Calculated properties

Experiment gives MnGa2Se4 (I-4) a band gap of 2.67 eV (defective chalcopyrite, single crystal, 0 K, temperature-dependent optical absorption). According to HSE06, MnGa₂Se₄ (space group #82) has a theoretical E_gap of 2.74 eV. At the HSE06 level, V3O2Te4 (space group C2/m) shows a theoretical E_gap of 0.00 eV. At the G0W0 with spin-orbit coupling level, Li₂ZnSe₂ (space group #156) shows a theoretical E_gap of 3.00 eV. Experiment gives BaTiO3 (perovskite, P4mm) a band gap of 3.22 eV. According to r2SCANh, hexagonal BaTiO₃ (space group #194) has a theoretical E_gap of 3.09 eV.